Simulation summary

Al4Si (space group No. 87); G0W0@r2SCAN; lifetime of electrons at 2 eV by G0W0: 13.8 fs; inelastic mean free path of electrons at 2 eV by G0W0: 19.4 nm; inelastic mean free path of electrons at 5 eV by G0W0: 4.0 nm; lifetime of holes at 2 eV by G0W0: 10.1 fs; inelastic mean free path of holes at 2 eV by G0W0: 12.3 nm
BAs (space group No. 186), carriers: holes; PBEsol, with the gap widened to HSE06's; electronic permittivity with the gap widened to HSE06's: 9.0; static permittivity with the gap widened to HSE06's: 9.1
BaSn3 (space group No. 194); r²SCAN; calculated band gap: 0.0 eV [expt.: band gap 0 eV (metallic, no gap)]
GaTi3Ge3TaO16(110) surface (space group No. 65); r²SCAN; surface energy: 1.0 J/m2
LiThAgAs2 (space group No. 156); HSEsol; calculated band gap: 1.2 eV
Sc3Zr5N8 (space group No. 166); LDA; bulk modulus: 261 GPa
LaScP2O2N4 (space group No. 15); r²SCAN; highest zone-centre line's slope with pressure: 5.88 cm⁻¹ per GPa; highest zone-centre line's Grüneisen parameter: 0.87; highest Raman-active line's slope with pressure: 5.88 cm⁻¹ per GPa; least Grüneisen parameter of a zone-centre line above 50 cm⁻¹: -1.09; bulk modulus under hydrostatic pressure: 164 GPa; highest vibration at Γ, without the longitudinal shift: 1103 cm⁻¹
WSbOF9 (space group No. 85); r2SCAN+rVV10; formation energy: -2.6 eV/atom
B19 MoIr, spin-orbit: if heavy; the bands' velocities (r2SCAN, with PBEsol's spin-orbit correction); plasma energy in r2SCAN, with any correction for spin-orbit coupling: 6.45 eV
MgWO4 (space group C2/m); r2SCANh; calculated band gap: 5.0 eV [expt.: MgWO4 (wolframite, P2/c): band gap 4.06 eV (direct, optical absorption)]
ordered Rb0.75Li0.25Br (space group No. 167); r2SCAN+rVV10; bulk modulus: 16 GPa
NaZn9Ga2 (space group I41/amd); r²SCAN; formation energy: 0.0 eV/atom
Mn2Ru(CN)6 (space group No. 162); r²SCAN; density: 2.88 g/cm³; energy above competing phases: 149 meV/atom; cohesive energy: 5.83 eV/atom
AlC2P (space group No. 122), start: r²SCAN; G0W0@r2SCAN; least direct gap by G0W0 from r2SCAN: 2.43 eV; excess of the least direct gap over the band gap by G0W0 from r2SCAN: 0.00 eV
Ag2BeGeTe4 (space group No. 82); r²SCAN; density: 5.84 g/cm³; energy above competing phases: -6 meV/atom; cohesive energy: 3.00 eV/atom
fluorite-type CuAl2(331) surface; r²SCAN; surface energy: 1.5 J/m2
MgZr2H6 (space group P-3m1); PBEsol; shear modulus: 33 GPa; Young's modulus: 88 GPa
Ru2HfSi (space group Fm-3m), temperature: 900, bands: hse06, carriers: electrons, doping: 19; r2SCAN's bands fitted to HSE06's (with spin-orbit coupling); band gap of the bands used, in HSE06 with spin-orbit coupling: 0.80 eV
zircon-type YAsO4 (space group I41/amd); r2SCAN, quasi-harmonic to first order; mean linear thermal expansion at 300 K by r2SCAN: 3.8 10⁻⁶/K; mean linear thermal expansion from 300 to 1000 K by r2SCAN: 4.9 10⁻⁶/K; mean Grüneisen parameter at 300 K by r2SCAN: 0.65; thermal pressure coefficient at 300 K by r2SCAN: 1.51 MPa/K
Cu2HgGeTeS3 (space group Cm); r²SCAN; volume: 22 Å³/atom
FeCoAl (space group No. 156); r²SCAN; formation energy: -0.3 eV/atom
Ti4RuOs3 (space group No. 123); r²SCAN; bulk modulus: 254 GPa
BaMg(TeO3)2 (space group Pnma), temperature: 300; r²SCAN; lattice thermal conductivity in its best direction at 300 K by the Boltzmann equation in r2SCAN: 2.16 W/(m K); mean lattice thermal conductivity with one isotope of each element at 300 K by the Boltzmann equation in r2SCAN: 1.35 W/(m K); share of the heat-carrying phonons' scattering that is by four-phonon collisions at 300 K by the Boltzmann equation in r2SCAN: 16.0 %; free path beyond which half of the heat is carried at 300 K by the Boltzmann equation in r2SCAN: 14.8 nm; lattice thermal conductivity along a at 300 K by the Boltzmann equation in r2SCAN: 0.97 W/(m K); lattice thermal conductivity along b at 300 K by the Boltzmann equation in r2SCAN: 2.16 W/(m K)
La2NiIr3(20-25) surface (space group No. 166), spin-restricted; r²SCAN; surface energy: 1.5 J/m2